Simulation summary

At the PBE level, TiTa2NbRu4 (#65) (at 4 GPa) shows a longest distance from Ru to its first shell of neighbours of 3.288 Å and a change in volume of -1.602 %.

At the PBE level, WZr7N8 (P-3m1) (remark: doubtful: it includes the strain energy of another functional's geometry) shows a formation energy of -1.25 eV/atom.

According to r2SCAN, ordered InTe0.25Se0.5S0.25 (#42) has a lattice constant a of 6.838 Å, a lattice constant b of 11.66 Å, a lattice constant c of 11.68 Å, a density of 5.542 g/cm³, a mean distance to the nearest neighbour of 2.799 Å and a shortest distance from In to its first shell of neighbours of 2.495 Å.

At the r2SCAN level, β-quartz SiO2 (+2.4% biaxial strain in the (10-10) plane) shows a mean in-plane stress, positive in tension of 5.318 GPa.

At the MACE-MPA-0 (machine-learned potential) level, VWCrN3 (P3m1) shows a shear modulus (Hill average) of 127.0 GPa, a Young's modulus (Hill average) of 332.6 GPa, an elastic constant C11 of 494.6 GPa, an elastic constant C12 of 222.8 GPa, an elastic constant C13 of 178.7 GPa and an elastic constant C33 of 468.4 GPa.

At the PBE level, ordered In0.5Ga0.375Al0.125N (#6) shows a mean electron effective mass of 0.07 m_e.

At the PBEsol+U level, BaPbTi2O6 (#38) (at 9 GPa) (remark: doubtful) shows a hole mass (harmonic mean over directions) of 0.809 m_e.

According to LDA, NaSc2FeO6 (#148) (remark: doubtful) has a mean electron effective mass of 2.67 m_e.

According to MS2, RhCo (#187) (+1% biaxial strain in the (0001) plane) has a density of states within about 0.2 eV of the Fermi level of 0.915 states/eV per atom, a mean Fermi velocity of 3.997 10⁵ m/s, a spin polarisation near the Fermi level of -41.70 % and a largest spin moment on one atom of 2.117 μB.

According to rev-vdW-DF2, ordered Sn0.25Ge0.75Se (#6) (+1.5% uniaxial strain along [010], other dimensions held) has a mean distance to the nearest neighbour of 2.613 Å, a shortest distance from Ge to its first shell of neighbours of 2.559 Å and a longest distance from Ge to its first shell of neighbours of 2.644 Å.

According to RPBE, CdMnSe2 (#166) has a calculated band gap of 0.00 eV.

At the PBEsol level, ThNi2Si2 (#139) shows an elastic constant C33 of 248.1 GPa, an elastic constant C44 of 85.40 GPa, a Poisson's ratio (Hill average) of 0.290, a longitudinal speed of sound in a polycrystal of 5.589 km/s, a transverse speed of sound in a polycrystal of 3.038 km/s and an elastic Debye temperature of 404.9 K.

According to PBE0@PBE, Ga2AlP3 (#156) (+2.4% biaxial strain in the (0001) plane) has a calculated band gap of 2.68 eV.

According to SevenNet-0 (machine-learned potential), perovskite SrVO3 has a volume of 11.9 Å³/atom. Measurements on SrVO3 (Pm-3m) find a volume of 11.32 Å³/atom (diffraction).

According to RPBE, Fe2Co3Pt3 (#115) has a net magnetic moment of 1.54 μB/atom.

According to r2SCAN, HfRh3 (#221) (-2.4% biaxial strain in the (001) plane) (remark: without LO-TO splitting) has a highest zone-center phonon frequency of 224 cm-1.